r²SCAN shifted to the HSE06 gap gives CaPd3O6 (Cmmm) a refractive index along the a axis at 589 nm of 3.89, an index of refraction for b-polarized light (589 nm) of 4.00 and a refractive index along the c axis at 589 nm of 3.88. r²SCAN shifted to the HSE06 gap gives BaAg2TiO4 (I222) a refractive index along the a axis at 589 nm of 2.16, an index of refraction for b-polarized light (589 nm) of 2.19 and a refractive index along the c axis at 589 nm of 2.18. r²SCAN+rVV10 shifted to the HSE06 gap gives orthorhombic Rb3NbPo2Se2 (Fmm2) a refractive index along the a axis at 589 nm of 2.61, an index of refraction for b-polarized light (589 nm) of 3.04 and a refractive index along the c axis at 589 nm of 2.74. r²SCAN+U shifted to the HSE06 gap gives calcite-type cobalt carbonate an ordinary-ray index of refraction at a wavelength of 589 nm of 1.90 and a refractive index along the c axis at 589 nm of 1.67. In experiments on it, the refractive index is 1.855 (at 589 nm, in the basal plane) and the refractive index is 1.6 (at 589 nm, along c, 298 K). r²SCAN+rVV10 shifted to the HSE06 gap predicts that monoclinic K3PuSb2Se6 (C2/m) has a RI (λ = 589 nm, ⊥ ab plane) of 2.69, a refractive index along the a axis at 589 nm of 3.11 and an index of refraction for b-polarized light (589 nm) of 3.12. r²SCAN+rVV10 shifted to the HSE06 gap gives triclinic C20H12N2O4Pb (P-1) a n(589 nm) at 47° from the b axis of 1.74, an index of refraction at 589 nm for light polarized 43° from the c-axis of 1.89 and a n (λ = 589 nm, E at 38° to a) of 2.16. r²SCAN shifted to the HSE06 gap predicts that monoclinic NaSr2GaP3 (C2/m) has an index of refraction for b-polarized light (589 nm) of 3.11, an index of refraction at 589 nm for light polarized 20° from the c-axis of 3.11 and a n (λ = 589 nm, E at 37° to a) of 3.45. r²SCAN+U shifted to the HSE06 gap gives monoclinic MgNiNpO6 (C2/c) an index of refraction at 589 nm for light polarized 13° from the c-axis of 2.37, a n (λ = 589 nm, E at 15° to a) of 2.73 and an index of refraction for b-polarized light (589 nm) of 2.90. r²SCAN shifted to the HSE06 gap gives triclinic Ag7NbS6 (P1) a n (λ = 589 nm, E at 21° to a) of 3.25, a n(589 nm) at 62° from the b axis of 3.45 and a n(589 nm) at 29° from the b axis of 3.52. r²SCAN+rVV10 shifted to the HSE06 gap gives monoclinic Nb3I7Br (Cm) a RI (λ = 589 nm, ⊥ ab plane) of 2.76, an index of refraction for b-polarized light (589 nm) of 3.36 and a refractive index along the a axis at 589 nm of 3.48. r²SCAN+U shifted to the HSE06 gap predicts that hexagonal Co3TiO8 (P63mc) has an ordinary-ray index of refraction at a wavelength of 589 nm of 3.19 and a refractive index along the c axis at 589 nm of 3.00. r²SCAN shifted to the HSE06 gap gives orthorhombic gadolinium fluoride sulfate (Pnma) a refractive index along the a axis at 589 nm of 1.61, an index of refraction for b-polarized light (589 nm) of 1.59 and a refractive index along the c axis at 589 nm of 1.61.